Within r2SCAN+rVV10, Ba1 Bi2 In1 (C2/c) is found to have a Ba 5p PDOS per atom integrated over occupied states of 6.0, an occupied Ba 5p band center relative to the Fermi level of -14.43 eV, an In 5s PDOS per atom integrated over occupied states of 1.3, an occupied In 5s band center relative to the Fermi level of -5.90 eV, an In 5p PDOS per atom integrated over occupied states of 2.1 and a Bi 6s PDOS per atom integrated over occupied states of 1.8.

TbMoB4 (Pbam) was studied in DFT-r2SCAN, where its average Bader charge of Tb equals 1.66 e, its average Bader charge of Mo equals 0.75 e and its average Bader charge of B equals -0.60 e.

Ruddlesden-Popper K3Cu2F7 was studied in DFT-HSE06, where its largest unsigned sphere-projected magnetic moment among copper sites equals 0.84 μ_B.

Ta8 Tc1 (I4/mmm) was studied in DFT-r2SCAN, where its lightness in the CIE L*a*b* color space equals 75, its redness (a*) equals 1, its CIELAB b* (+ yellow, − blue) equals -3 and its CIELAB chroma C* equals 3.

Ba2Mn2Bi2O (P63/mmc) was studied in r2SCAN+rVV10 shifted to the HSE06 gap, where its n_o(589 nm) equals 4.44 and its c-axis refractive index at 589 nm equals 3.33.

N1 Y3 Zn1 (Cmcm) was studied in DFT-r2SCAN, where its average Bader charge of Y equals 1.40 e, its average Bader charge of Zn equals -2.13 e and its average Bader charge of N equals -2.06 e.

Within r2SCAN+rVV10, C7H6BFO3 (P-1) is found to have a volume per atom of 9.3 Å^3/atom. Experiment gives C7H6BFO3 (P-1) a volume of 10.24 Å³/atom (293 K, diffraction).

Within r2SCAN+rVV10, Cl1 H1 Hg1 O4 (Pbcm) is found to have an effective mass of electrons along the crystallographic c axis of 0.56 m_0, an effective mass of electrons along the crystallographic b axis of 1.5 m_0 and a m_e*[100] of 4.3 m_0.

Ag1 Cl8 Na6 (Fm-3m) was studied in DFT-r2SCAN, where its V_zz at the Na nucleus equals 0.17 ×10²¹ V/m², its (V_xx − V_yy)/V_zz at the Na site equals 0.44, its size of the Na NMR quadrupolar coupling C_Q equals 0.420 MHz, its highest NQR transition frequency for Na equals 0.216 MHz and its V_zz at the Ag nucleus equals 0.00 ×10²¹ V/m².

Within DFT-r2SCAN, Al1 S4 Se4 Ti4 (F-43m) is found to have an electron DOS effective mass of 1.8 m_0, a conduction band effective density of states N_c at 300 K of 6.3e+19 cm^-3, a CB1–CB2 separation within the CBM spin channel of 0.08 eV, a hole effective mass of 3.1 m_0, a density of states effective mass of holes of 2.9 m_0 and a valence-band effective DOS at 300 K of 1.2e+20 cm^-3.

Ga3 La3 Pd8 (C2/m) was studied in DFT-r2SCAN, where its hyperbolic bandwidth equals 0.00 eV and its avg. Im ε_inter for λ from 800 to 2500 nm equals 44.

Within DFT-r2SCAN, Ga2 Ir3 Zn1 (P4/mmm) (remark: metallic, and in good metals electrons carry most of the heat) is found to have an electronic thermal conductivity at 300 K from the Wiedemann–Franz law (PBEsol) of 180 W m-1 K-1, a B/G of 2.35, a longitudinal wave speed c_L of 4.92 km s⁻¹, a transverse speed of sound of 2.57 km s⁻¹, a mean sound speed of 2.87 km s⁻¹, a Debye temperature (Θ_D) of 357 K and a minimum lattice thermal conductivity κ_min of 0.98 W m-1 K-1.

Within DFT-r2SCAN, Cl2 F5 Hg2 K3 (I4/mmm) is found to have a heat of formation of -2.08 eV atom⁻¹.

La2Rh2Ag (P4/mbm) was studied in DFT-r2SCAN, where its interband imaginary permittivity ε″ at 0.5 eV equals 36, its interband imaginary permittivity ε″ at 0.75 eV equals 31, its interband imaginary permittivity ε″ at 1 eV equals 29, its interband imaginary permittivity ε″ at 1.25 eV equals 32, its interband imaginary permittivity ε″ at 1.5 eV equals 32 and its interband imaginary permittivity ε″ at 2 eV equals 24.

Within r2SCAN+rVV10, Cd1 Gd2 S4 (Fd-3m) is found to have a Néel temperature T_N of 0.52 K, a mean-field critical temperature of 4.2 K, a Curie–Weiss temperature of -13 K and a spin-wave bandwidth of 0.59 meV.

Within r2SCAN+rVV10, C5H6AgN3O2 (Fdd2) is found to have an electron effective mass m* (in-plane) of 3.0 m_0, an electron DOS effective mass of 5.3 m_0, a conduction band effective density of states N_c at 300 K of 3e+20 cm^-3, an energy separation between the two lowest conduction bands of 0.00 eV, a hole effective mass of 8.0 m_0 and a m_h* (∥ layers) of 5.6 m_0.